Computed values

Ta₄RuCo (I422) by r²SCAN → bulk modulus 234 GPa
Hf₃MoRu₂ (P4/mmm) by GGA-PBEsol → bulk modulus 199 GPa
MgNiP (P6̄m2) by SevenNet-0 (machine-learned potential) → bulk modulus 127 GPa
ScIr₂Ga₂ (I4/mmm) by GGA-PBEsol → bulk modulus 158 GPa
MgHgSi2As4 (I-4) by PET-OMat-S (machine-learned potential) → bulk modulus 58 GPa
RuIrCuAl₃ (P2/m) by GGA-PBEsol → bulk modulus 149 GPa
La2RhPd (P4/mmm) by GGA-PBEsol → bulk modulus 86 GPa
AgCuV₂O₄ (P6̄m2) by PET-OMat-S (machine-learned potential) (remark: doubtful: it relaxed to a cell whose proportions differ from the given one's by over 8%) → bulk modulus 137 GPa
CsBr (P6₃/mmc), relaxed from P63/mmc by PET-OMAD-S (machine-learned potential) → bulk modulus 12 GPa [expt.: CsBr (Pm-3m): bulk modulus = 15.8 GPa (295 K, average of room-temperature measurements in Landolt-Börnstein)]
RbNa2As (R-3m) by BEEF-vdW → bulk modulus 12 GPa
NbVPd₂ (P4/mmm) by HSE → bulk modulus 212 GPa
TiW₄ (I4/m) by EAM (force field) → bulk modulus 246 GPa